Calculated properties

At the r²SCAN level, Ag2Rb2F9 in Cm (remark: the magnetic order is undecided) shows a largest atomic moment of 0.48 μB, a magnetisation of 0.05 T and a lead of parallel spins over the best other order of 0.0 meV per magnetic atom. At the a learned potential, on a structure that the potential relaxed and DFT didn't level, Li3NiCuSi2 in R3m shows a volume by a learned potential, on a structure that it relaxed and DFT didn't of 11.73 Å³ per atom, a formation energy by a learned potential, on a structure that it relaxed and DFT didn't of -0.302 eV per atom and an energy above rivals by a learned potential, on a structure that it relaxed and DFT didn't of 24 meV per atom. In the lab, TiCaO3 (orthorhombic perovskite, Pnma) shows a smallest direct gap of 3.5 eV (Gamma-Gamma, approximate). At the HSE level, tetragonal TiCaO3 shows a calculated least direct gap of 3.87 eV. As measured, CdSe (P63mc) has a density of 5.66 g/cm³ (cadmoselite, wurtzite type, X-ray density) and a cohesive energy of 2.46 eV per atom (Born-Haber cycle). According to r2SCAN+rVV10, wurtzite CdSe has a density of 5.59 g/cm³, an energy above competing phases of -377 meV/atom and a cohesive energy of 2.74 eV/atom. According to GGA-PBE, Co3La2Ge5 in Ibam has a shear modulus of 53.1 GPa and a Young's modulus of 137 GPa. At the GGA-PBE level, Y2LiSi2 in P4/mbm shows a formation energy of -0.67 eV per atom. At the r²SCAN level, ReTaTh2N6 in P2_1/c shows a volume of 12.6 Å³ per atom. As measured, BiB3O6 (C2) has a band gap of 4.55 eV (single crystal). According to HSE, α-BiB3O6 in C2 has a calculated band gap of 4.88 eV. According to GGA-PBE, Ni2EuB6 in Cmmm has a bulk modulus of 196 GPa. According to r²SCAN, RhCaBaH5 in P4/nmm has a magnetic moment of 0.00 μB per atom. According to r²SCAN, TiAgF6 in P-1 has an energy to give off F2 of 2.83 eV per molecule and a mass that the first step gives off as F2 of 7.0 %. According to r²SCAN, PdLi3H7 in Cm has a volume of 9.6 Å³ per atom.